{"formula": "V2Pd", "sg": "P4/nmm", "case": "at 4 GPa", "xc": "PET-OMat-S (machine-learned potential)", "lowest zone-center optical phonon frequency (negative if imaginary) [cm⁻¹]": 88.34}
{"formula": "beta-Ge3N4", "sg": "P63/m", "case": "-3% biaxial strain in the (10-10) plane, other dimensions held", "xc": "r²SCAN", "lowest zone-center optical phonon frequency (negative if imaginary) [cm⁻¹]": 107.8, "average high-frequency dielectric constant": 4.587, "polarization-averaged long-wavelength refractive index": 2.142, "experimental value": "unstrained Ge3N4 (Fd-3m): refractive index 2.4 (Brillouin scattering combined with laser ultrasonics)"}
{"formula": "monoclinic Nb2Ba2O7", "sg": "C2/m", "case": "-3% uniaxial strain along [010]", "xc": "r²SCAN", "lowest zone-center optical phonon frequency (negative if imaginary) [cm⁻¹]": 57.85, "average high-frequency dielectric constant": 3.123, "polarization-averaged long-wavelength refractive index": 1.767}
{"formula": "Be2CdZnTe2Se2", "sg": "Pmm2", "xc": "r²SCAN", "lowest zone-center optical phonon frequency (negative if imaginary) [cm⁻¹]": 54.86, "average high-frequency dielectric constant": 6.764, "polarization-averaged long-wavelength refractive index": 2.601}
{"formula": "orthorhombic GaAg3Ba2", "sg": "Pmm2", "xc": "GGA-PBEsol", "lowest zone-center optical phonon frequency (negative if imaginary) [cm⁻¹]": 61.38}
{"formula": "rhombohedral Ga7P3As2Sb2", "sg": "R3m", "xc": "r²SCAN", "lowest zone-center optical phonon frequency (negative if imaginary) [cm⁻¹]": 34.13}
{"formula": "Sn2Ge2SSe3", "sg": "R3m", "case": "+1.5% uniaxial strain along [11-20]", "xc": "GGA-PBEsol", "remark": "doubtful: it relaxed to a cell whose proportions differ from the given one's by over 8%", "lowest zone-center optical phonon frequency (negative if imaginary) [cm⁻¹]": -40.81}
{"formula": "trigonal Zr2S3Te", "sg": "P3m1", "case": "on the lattice of Sn2S3Te", "xc": "rVV10", "lowest zone-center optical phonon frequency (negative if imaginary) [cm⁻¹]": 19.90}
{"formula": "orthorhombic HgMg7O8", "sg": "Cmmm", "xc": "GGA-PBEsol", "lowest zone-center optical phonon frequency (negative if imaginary) [cm⁻¹]": 89.99, "average high-frequency dielectric constant": 3.997, "κ_l,avg (300 K) [W/m·K]": 5.947, "orientation-averaged phonon thermal conductivity at 300 K for isotopically pure material [W/m·K]": 6.042, "polarization-averaged long-wavelength refractive index": 1.999}
{"formula": "tetragonal Ga2RhRu", "sg": "P4/mmm", "xc": "DFT-LDA", "lowest zone-center optical phonon frequency (negative if imaginary) [cm⁻¹]": 89.70}
{"formula": "NiCu2In4", "sg": "R-3m", "xc": "r²SCAN", "lowest zone-center optical phonon frequency (negative if imaginary) [cm⁻¹]": 75.10}
{"formula": "cubic YSc3O", "sg": "Pm-3m", "case": "at 0.5 GPa", "xc": "HSE12s", "lowest zone-center optical phonon frequency (negative if imaginary) [cm⁻¹]": 110.3}
{"formula": "Nb4Rh4Ga2BiSb", "sg": "I-4", "case": "on the lattice of Nb4Co4Ga2BiSb", "xc": "HSE", "lowest zone-center optical phonon frequency (negative if imaginary) [cm⁻¹]": 116.8}
{"formula": "trigonal Cd7MgSSe7", "sg": "P3m1", "case": "-1.5% biaxial strain in the (0001) plane", "xc": "PET-OMAD-S+D3(BJ) (machine-learned potential)", "lowest zone-center optical phonon frequency (negative if imaginary) [cm⁻¹]": 14.39}
{"formula": "Nb3Co4Cu", "sg": "I4/mmm", "xc": "GGA-PBEsol", "lowest zone-center optical phonon frequency (negative if imaginary) [cm⁻¹]": 115.5}
{"formula": "rhombohedral InZr2N", "sg": "R-3m", "xc": "HSE", "lowest zone-center optical phonon frequency (negative if imaginary) [cm⁻¹]": 90.83}